r2SCAN meta-GGA gives Ba4Ge3O10 (I4/mmm) (-0.75% uniaxial strain along [110]) (remark: without LO-TO splitting) a top optical phonon of 592 cm-1.

vdW-DF-cx gives Mg4ZnCd3In4 (P-43m) a calculated band gap of 0.00 eV.

DFT (PBEsol) predicts that Zr2CS MAX phase (P6_3/mmc, #194) has a phonon-limited resistivity at 300 K of 13.1 μΩ cm. When it is measured, the resistivity is 176 μΩ cm (211 MAX phase, hexagonal, ceramic, 99.2% dense, 293.15 K, four-probe).

HSE06 hybrid DFT predicts that ScSbCr2O6 (R3, #146) (remark: not the ground state) has an energy of formation of -2.28 eV/atom.

DFT (PBEsol) predicts that Cd4ZnS2Se3 (Imm2) has an energy of formation of -0.62 eV/atom.

r2SCAN+rVV10 gives Al2P (P-3m1, #164) an energy of formation of 0.16 eV/atom.

PET-OMAD-S (machine-learned potential) gives GaY3O6 (R3, #146) a transverse speed of sound in a polycrystal of 3.211 km/s and an elastic Debye temperature of 456.2 K.

HSE06 hybrid DFT gives Ni4LuGe (F-43m, #216) a density of states within about 0.2 eV of the Fermi level of 0.491 states/eV per atom.

SevenNet-0 (machine-learned potential) predicts that GaNbO4 (F-43m) has a longitudinal speed of sound in a polycrystal of 6.490 km/s, a transverse speed of sound in a polycrystal of 2.511 km/s and an elastic Debye temperature of 286.1 K.

r2SCAN meta-GGA gives hcp Hf (under biaxial strain of -0.5% in the (10-10) plane) a lattice constant c of 5.014 Å, a density of 13.36 g/cm³, a mean distance to the nearest neighbour of 3.111 Å, a shortest distance from Hf to its first shell of neighbours of 3.111 Å, a longest distance from Hf to its first shell of neighbours of 3.204 Å and a strain normal to the (10-10) plane of 0.362 %. Experimentally, unstrained Hf (hcp, P63/mmc) has a density of 13.29 g/cm³ (293 K). Experimentally, unstrained Hf (α, hcp, P63/mmc) has a = 3.188, c = 5.042 Å (273 K).

DFT (PBEsol) gives scheelite-type WCaO4 a static permittivity of 11.5. Experimentally, it has a static permittivity of 10.7 (powder, microwave permittivity measurement).

HSE06 hybrid DFT predicts that PdLa2Si3 (Pmm2, #25) has an energy of formation of -0.99 eV/atom.